ScPdP [No. 157], Pt_Pd center, 1/9 substitution by r2SCAN -> lattice parameter a 6.598 Å, c lattice constant 3.783 Å, average distance from the dopant site to its 12 nearest neighbors 2.831 Å, relative change in mean atomic volume 0.041 %
LaCuO3 [No. 57], (010)-oriented surface, 12.6 Å slab by HSE06 -> calculated minimum vertical band gap 2.413 eV
KBiSe2 [R3m], neutral Se vacancy (site 2 of 2), 28-atom cell by r²SCAN0 -> calculated largest spacing between adjacent energy levels near the Fermi level 2.114 eV, calculated ε(lowest unoccupied) − ε(highest occupied) 2.114 eV; vs lab value: undoped KBiSe2 (R-3m): band gap 1.09 eV (powder, diffuse reflectance)
CoPdNi2 [No. 156], (11-20)-oriented surface, 7.7 Å slab by HSE06 (remark: doubtful: it includes the strain energy of another functional's geometry) -> surface formation energy 1.39 J/m^2
LaScNi2Ga2 [No. 164], (11-20)-oriented surface, 8.5 Å slab by HSE06 (remark: doubtful: it includes the strain energy of another functional's geometry) -> surface formation energy 1.42 J/m^2
WMoSe2Te2, sheet by TM -> CBM depth below vacuum 3.78 eV
Ba3Sr2CaO6 [No. 5] by PBEsol -> volume 18.2 Å3/atom
Rb2VCl5Br [No. 107] by PBEsol -> density of electronic states g(E) within roughly 0.4 eV on either side of the Fermi level 0.444 states/eV per atom, DOS spin polarization near EF 99.28 %, maximum local spin moment 0.971 Bohr magnetons
SrYAuSe3 [No. 63], Lu_Y center, 25% Lu substitution by HSE06 -> calculated largest spacing between adjacent energy levels near the Fermi level 2.020 eV, calculated ε(lowest unoccupied) − ε(highest occupied) 2.020 eV
Ta2RuSi2 [No. 12] by r²SCAN-L -> calculated band gap 0.00 eV
Ti5MoMn6, slab model of the (001) surface, t_film ≈ 12 Å, surface ∥ parent {110}_cubic by SOGGA -> calculated band gap 0.00 eV
Cs2Fe4Sb3P [No. 38] by HSE06 (remark: doubtful: it includes the strain energy of another functional's geometry) -> mixing enthalpy with respect to I4/mmm CsFe2P2 and I4/mmm CsFe2Sb2 50.10 meV/atom